{"compound": "MgRuSc2", "space_group": "P4/mmm, #123", "system": "at 1.5 GPa", "method": "PBEsol", "average volume per atom [A^3/atom]": 19.3}
{"compound": "Cr3TiN4", "space_group": "Pm-3m, #221", "method": "r2SCAN", "remark": "not the ground state", "average volume per atom [A^3/atom]": 9.2}
{"compound": "A15 Nb3Si", "space_group": "Pm-3n", "system": "-0.5% uniaxial strain along [110]", "method": "MS-PBEl", "average volume per atom [A^3/atom]": 16.4, "experiment": "unstrained Nb3Si (Pm-3m): volume 18.79 Å³/atom (diffraction)"}
{"compound": "CaSrBa2Te4", "space_group": "I4/mmm, #139", "method": "LDA", "average volume per atom [A^3/atom]": 37.1}
{"compound": "platinum(II) sulfide", "space_group": "P42/m, #84", "system": "+0.75% biaxial strain in the (001) plane", "method": "HSE06", "average volume per atom [A^3/atom]": 17.2, "experiment": "unstrained PtS (P42/mmc): volume 18.36 Å³/atom (diffraction)"}
{"compound": "GaPd2Zr", "space_group": "Fm-3m, #225", "method": "LDA", "average volume per atom [A^3/atom]": 15.7}
{"compound": "tin dioxide", "space_group": "I4/m, #87", "method": "SOGGA", "average volume per atom [A^3/atom]": 15.1, "experiment": "SnO2 (P42/mnm): volume 11.92 Å³/atom (diffraction)"}
{"compound": "FeC2N2S2", "space_group": "C2/m, #12", "system": "-1.5% uniaxial strain along [100]", "method": "r2SCAN+rVV10", "remark": "not the ground state", "average volume per atom [A^3/atom]": 16.3, "experiment": "unstrained FeC2N2S2 (C2/m): volume 16.92 Å³/atom (10 K, diffraction)"}
{"compound": "Ru4V3Sc", "space_group": "P4/mmm, #123", "method": "HSEsol", "average volume per atom [A^3/atom]": 13.4}
{"compound": "SnSi6C", "space_group": "P-42m, #111", "system": "+2.4% biaxial strain in the (001) plane", "method": "HSEsol", "average volume per atom [A^3/atom]": 18.8}
{"compound": "Ga4AlP2Bi2Sb", "space_group": "Cm", "method": "r2SCAN", "average volume per atom [A^3/atom]": 26.1}
{"compound": "Al2Sc6CN", "space_group": "Fm-3m, #225", "system": "-2.4% uniaxial strain along [111]", "method": "PET-OMAD-S (machine-learned potential)", "average volume per atom [A^3/atom]": 17.0}
{"compound": "Al2Au2SSe3", "space_group": "C2, #5", "method": "r2SCAN50", "average volume per atom [A^3/atom]": 23.0}
{"compound": "Al3N2P", "space_group": "Imm2", "system": "+1.6% biaxial strain in the (001) plane", "method": "LDA", "average volume per atom [A^3/atom]": 13.0}
{"compound": "Pt2InZn", "space_group": "Pmmm", "method": "LDA", "average volume per atom [A^3/atom]": 15.3}
{"compound": "Zn2RhBa", "space_group": "R-3m, #166", "method": "r2SCAN+SOC", "average volume per atom [A^3/atom]": 23.5}
{"compound": "Ga2PSb", "space_group": "R3m, #160", "method": "vdW-DF-cx", "average volume per atom [A^3/atom]": 24.4}
{"compound": "Ga3ZnBa", "space_group": "I-4m2, #119", "method": "PBEsol", "average volume per atom [A^3/atom]": 21.3}
{"compound": "MoCs2F5", "space_group": "P4/mmm, #123", "method": "PET-OMat-S (machine-learned potential)", "remark": "not the ground state", "average volume per atom [A^3/atom]": 24.6}
{"compound": "CdAg2SiSeTe3", "space_group": "Cm, #8", "system": "-2.4% biaxial strain in the (100) plane", "method": "r2SCAN", "average volume per atom [A^3/atom]": 29.2}
{"compound": "Mg6AuAg", "space_group": "I4/mmm", "method": "r2SCAN", "average volume per atom [A^3/atom]": 19.8}
{"compound": "GaKPo2", "space_group": "I4/mcm, #140", "method": "HISS", "average volume per atom [A^3/atom]": 34.9}
{"compound": "bismuth tantalate", "space_group": "Cm, #8", "method": "MACE-MPA-0 (machine-learned potential)", "average volume per atom [A^3/atom]": 15.8, "experiment": "BiTaO4 (Pnna): volume 13.72 Å³/atom (diffraction)"}
{"compound": "zinc-blende cupric oxide", "system": "-1.2% uniaxial strain along [110]", "method": "MACE-MPA-0 (machine-learned potential)", "average volume per atom [A^3/atom]": 11.6, "experiment": "unstrained CuO (C2/c): volume 10.11 Å³/atom (diffraction)"}
{"compound": "Ga2Ba", "space_group": "I41/amd, #141", "method": "PBEsol", "average volume per atom [A^3/atom]": 27.4}
{"compound": "SnAg4Sb", "space_group": "P4/mmm, #123", "method": "AM05", "average volume per atom [A^3/atom]": 19.4}
{"compound": "Al3B3As4Sb2", "space_group": "P3m1, #156", "system": "-1.5% biaxial strain in the (0001) plane", "method": "AM05", "average volume per atom [A^3/atom]": 19.4}
{"compound": "Sc2CF2", "space_group": "P-3m1", "method": "rVV10", "average volume per atom [A^3/atom]": 12.6}
{"compound": "SnGeSSe", "space_group": "Pmmn", "system": "at 1 GPa", "method": "PBEsol", "average volume per atom [A^3/atom]": 22.2}
{"compound": "aluminum antimonate", "space_group": "Cmmm, #65", "method": "r2SCAN", "average volume per atom [A^3/atom]": 10.2}
{"compound": "In5AlP4Sb2", "space_group": "P3m1", "system": "-0.75% uniaxial strain along [1-100]", "method": "r2SCAN+D3(BJ)-ATM+SOC", "average volume per atom [A^3/atom]": 27.3}
{"compound": "Ga3PdSr2", "space_group": "Pmm2, #25", "method": "PBEsol", "remark": "doubtful: it relaxed to a cell whose proportions differ from the given one's by over 8%", "average volume per atom [A^3/atom]": 24.0}